First-principles data

tetragonal scheelite BiVO4 [I41/a] | r2SCAN | volume per atom 13 Å³ per atom; vs measured: BiVO4 (Pbcn): volume 13.46 Å³/atom (diffraction)
B1 HfN | PBEsol | volume per atom 11 Å³ per atom; vs measured: volume 11.53 Å³/atom (diffraction)
La4FeSb2Se10 [Pbcm] | r²SCAN+rVV10 | volume per atom 25 Å³ per atom; vs measured: volume 25.19 Å³/atom (293 K, diffraction)
CaBi2 [Cmcm] | r²SCANh | volume per atom 31 Å³ per atom; vs measured: volume 30.82 Å³/atom (diffraction)
Cu2MnAl Heusler alloy [Fm-3m] | MACE-MPA-0 (a learned potential that was trained on PBE), at its own relaxed structure and not DFT's | volume per atom 13 Å³ per atom; vs measured: volume 13.17 Å³/atom (diffraction)
NaCaB5O6(OH)6·5H2O [P-1] | PBE | volume per atom 9 Å³ per atom; vs measured: volume 8.61 Å³/atom (diffraction)
Ca4LaO(BO3)3 [Cm] | AM05 | volume per atom 13 Å³ per atom; vs measured: volume 13.01 Å³/atom (diffraction)
hcp Ho | vdW-DF-cx | volume per atom 30 Å³ per atom; vs measured: volume 31.12 Å³/atom (diffraction)
Ba4Ge3S9Cl2 [P63] | vdW-DF-cx | volume per atom 27 Å³ per atom; vs measured: volume 27.96 Å³/atom (293 K, diffraction)
SrSeO4 [P21/c] | HSE06 | volume per atom 15 Å³ per atom; vs measured: volume 14.52 Å³/atom (diffraction)
BaV6O11 [P63/mmc] | B3LYP | volume per atom 11 Å³ per atom
Ba2YInSe5 [Cmc21] | LAK | volume per atom 32 Å³ per atom; vs measured: volume 29.37 Å³/atom (153 K, diffraction)